At the DFT-r2SCAN level, Hf4PtPd (space group P4/mmm) (+1.2% strain applied along the [001] axis) shows a N(E) within ~0.2 eV of EF of 0.554 states/eV per atom, a strain energy per atom of 0.762 meV/atom and a uniaxial stress (tension positive) of 1.036 GPa.

According to PBEsol+DMFT, RuCoNiAl3 (space group P4mm) has a long-time d-shell moment in the paramagnet (maximum over sites) of 0.158 Bohr magnetons, a maximum instantaneous local moment of a d shell of 1.351 Bohr magnetons and a mass enhancement m*/m of 1.240.

According to HISS, Sc4Se3STe2 (space group C2) has a calculated lowest direct bandgap of 2.303 eV and a reciprocal of the direction-averaged inverse hole effective mass of 0.274 m_e.

At the GFN1-xTB (tight binding) level, Ga2AlPAs2 (space group I-4m2) (at p = 1 GPa) shows an average volume per atom of 22.3 Å3/atom.

When LaNi (Cmcm) is measured, the formation enthalpy is -49.6 kJ/mol (298 K, high temperature calorimetry). At the DFT (LDA) level, LaNi (space group R-3m) (remark: doubtful: it includes the strain energy of another functional's geometry) shows a formation energy from the elements of -0.20 eV atom⁻¹.

In experiments on unstrained Si3N4 (Fd-3m), the band gap is 4.85 eV (powder, soft X-ray emission and absorption). According to DFT-PBEsol, gamma-Si3N4 (space group Fd-3m) (biaxially strained by +3% in the (111) plane, cell otherwise fixed) has a calculated bandgap of 2.64 eV.

According to vdW-DF3-opt1, NiInSn (space group I4/mmm) has an average volume per atom of 19.2 Å3/atom.

At the vdW-DF-cx level, ZrScFePd (space group I4/mmm) shows a N(E) within ~0.4 eV of EF of 0.738 states/eV per atom, a DOS spin polarization near EF of 10.92 % and a maximum spin magnetic moment on a single atom of 0.889 Bohr magnetons.

According to PET-MAD-S 1.6 (machine-learned potential), Hg3AsClI2 (space group Pm) has a shear modulus (VRH average) of 7.90 GPa, an aggregate Young's modulus Y (VRH) of 20.90 GPa, a Voigt-Reuss-Hill Poisson ratio ν_VRH of 0.323, an aggregate compressional wave velocity VP of 2.097 km s⁻¹, a shear sound speed (polycrystalline) of 1.074 km s⁻¹ and a Debye temperature from elastic constants of 111.2 K.

According to DFT-r2SCAN, ZrAuIn (space group F-43m) has a formation energy from the elements of -0.62 eV atom⁻¹.

At the DFT-r2SCAN level, MnHfN2 (space group P3m1) (remark: doubtful: a missing or small moment may come from starting with too little spin, or none) shows a density of 9.939 g/cm³, a nearest-neighbor distance averaged over all atoms of 1.932 Å, a unit-cell parameter a of 3.165 Å, a c-axis lattice parameter of 5.036 Å and a mean Mn-site bond distance (CN = 4) of 1.928 Å.

At the MACE-MPA-0 (machine-learned potential) level, Ta5Cr (space group P4/mmm) shows an average volume per atom of 17.1 Å3/atom.

According to DFT-HSE06, Nb2Ti2CN3 (space group Pm) has a N(E) within ~0.2 eV of EF of 0.452 states/eV per atom.

According to DFT-PBEsol, Cs5AgBr4 (space group I4/mmm) has an average volume per atom of 47.2 Å3/atom.

At the DD-r2SCANH level, Ca5B3O9F (space group Cm) (ε = +1.5% along [010], all other strain components zero) shows a calculated bandgap of 8.02 eV.

At the DFT-HSE06 level, AgZrRuRh (space group F-43m) shows a wavenumber of the lowest-lying optical phonon at the Brillouin zone centre (negative if imaginary) of 131.8 1/cm.

At the DFT (LDA) level, LaBiV2O8 (space group I-4m2) (remark: doubtful: it includes the strain energy of another functional's geometry) shows a ΔH_mix relative to BiVO4 (I41/amd) and LaVO4 (I41/amd) of 6.195 meV/atom.

According to DFT-PBEsol, ScGaAl2N4 (space group P-42m) has a bulk modulus of 180 GPa.

At the r2SCAN+D4 level, Au2Ga2Se3Te (space group R3m) shows a calculated bandgap of 0.00 eV.

At the AM05 level, SrAgIn (space group C2/m) (remark: doubtful: it includes the strain energy of another functional's geometry) shows a formation energy from the elements of -0.35 eV atom⁻¹.

According to vdW-DF-C09, Bi2OS2 (space group P4/nmm) (remark: without LO-TO splitting) has an ω_max(Γ) of 464 1/cm.

At the HISS+SOC level, LuCuGe (space group P63mc) shows a calculated bandgap of 0.00 eV.

According to DFT-PBEsol, Sr3PbSe4 (space group P4/mmm) has a Debye temperature from elastic constants of 241.1 K.

At the PET-OMAD-S (machine-learned potential) level, InGa2Sb2As (space group Imm2) shows an average volume per atom of 28.3 Å3/atom.

At the DFT-r2SCAN level, SrTiF5 (space group C2/c) (at p = 4.5 GPa) shows an average volume per atom of 13.0 Å3/atom.

According to DFT-r2SCAN, BeMg2Zn2Te5 (space group R3m) (-1.2% strain applied along the [1-100] axis) has an average volume per atom of 29.2 Å3/atom.

According to DFT (LDA), Zr2Zn3Ge (space group Pmm2) has an average volume per atom of 16.2 Å3/atom.

According to DFT-PBEsol, MoSi2-type Au2Al has a wavenumber of the lowest-lying optical phonon at the Brillouin zone centre (negative if imaginary) of 92.08 1/cm.

According to DFT-PBEsol, Be4SO3 (space group Amm2) has an aggregate compressional wave velocity VP of 9.861 km s⁻¹, a shear sound speed (polycrystalline) of 5.574 km s⁻¹ and a Debye temperature from elastic constants of 892.9 K.

At the MACE-MPA-0 (machine-learned potential) level, GaAlNAs (space group Pmn21) shows a wavenumber of the lowest-lying optical phonon at the Brillouin zone centre (negative if imaginary) of 81.66 1/cm.

At the DFT-PBEsol level, CdZnSi2As4 (space group I-4) shows a Debye temperature from elastic constants of 324.8 K.

When unstrained Ge2N2O (Cmc21) is measured, the volume is 13.68 Å³/atom (diffraction). According to DFT-PBEsol, Ge2N2O (space group Cmc21) (under biaxial strain of +1.6% in the (001) plane) has an average volume per atom of 14.3 Å3/atom.